Calculated properties

NiTiO2Br2 [Pmm2], sheet, 2 layers by rev-vdW-DF2 => average nearest-neighbor distance 2.144 Å, z_max − z_min of the atomic positions 13.57 Å, mean spacing of neighbouring layers 8.217 Å
orthorhombic GeS, free-standing 2D crystal, 4 monolayers by HSE06@PBE => calculated smallest direct gap 1.950 eV [observed: bulk GeS (Pnma): smallest direct gap = 1.6 eV (single crystal, room-temperature absorption)]
gallium aluminum phosphide (Ga2AlP3) [P3m1], neutral V_{Ga} defect (site 2 of 2), 24-atom supercell by PBEsol+D3 (remark: doubtful) => total spin magnetic moment of the cell 0.000 μB, maximum local spin moment 0.000 μB
K4Br3Cl [Im-3m], neutral Br vacancy, 32-atom cell by r2SCAN meta-GGA => total spin magnetic moment of the cell 1 μB, maximum local spin moment 0.015 μB